| compound | symmetry | system | expt. | functional | remark | highest Γ-point phonon frequency [cm⁻¹] |
|---|---|---|---|---|---|---|
| SnMg | Fm-3m | - | - | DFT-PBEsol | without LO-TO splitting | 210 |
| zinc-blende indium phosphide | F-43m | -3% axial strain along [110] at fixed cross-section | unstrained InP (zincblende, F-43m): highest zone-centre phonon = 308.2 cm⁻¹ (4.2 K, quoted from earlier work) | Vashishta (force field) | without LO-TO splitting | 344 |
| cubic RuCuAl | F-43m | (111)-plane biaxial strain: -3% | - | vdW-DF2 | without LO-TO splitting | 264 |
| cubic BaTiO3 | Pm-3m | at 4 GPa | BaTiO3 (P4mm) at ambient pressure: highest zone-centre phonon = 515 cm⁻¹ (single crystal, Raman) | DFT-PBEsol | without LO-TO splitting | 482 |